r2SCAN+U run on VOF (Pnma, orthorhombic) finished: volume = 12.1 Å³/atom
r2SCAN run on Tc2CaGe2 (Imma, orthorhombic) finished: volume = 18.8 Å³/atom
r2SCAN run on PtRe6W (P-6m2, hexagonal) finished: volume = 14.8 Å³/atom
r2SCAN run on Mg3S2O10H2 (P43212, tetragonal) finished: volume = 10.6 Å³/atom [experiment: volume = 10.53 Å³/atom (293 K, diffraction)]
HSE06 run on Cs2Te3 (Pnma, orthorhombic) finished: volume = 47.3 Å³/atom
r2SCAN run on In5YN6 (P3m1, trigonal) finished: volume = 15.6 Å³/atom
r2SCAN run on cubic Laves phase Co2Y, NSP calculation finished: volume = 14.6 Å³/atom [experiment: Co2Y (Fd-3m): volume = 15.65 Å³/atom (diffraction)]
r2SCAN run on MoV7Nb3Ti (R3m, rhombohedral) finished: volume = 15.2 Å³/atom
r2SCAN run on VWP4 (Cm) finished: volume = 14.2 Å³/atom
r2SCAN+U run on AlCoO3 (R-3, rhombohedral) finished: volume = 8.5 Å³/atom
r2SCAN+rVV10 run on Co2Ge3Te3 (R-3, rhombohedral) finished: volume = 20.5 Å³/atom
r2SCAN+rVV10 run on Cs2Te2S (Pnma, orthorhombic) finished: volume = 39.0 Å³/atom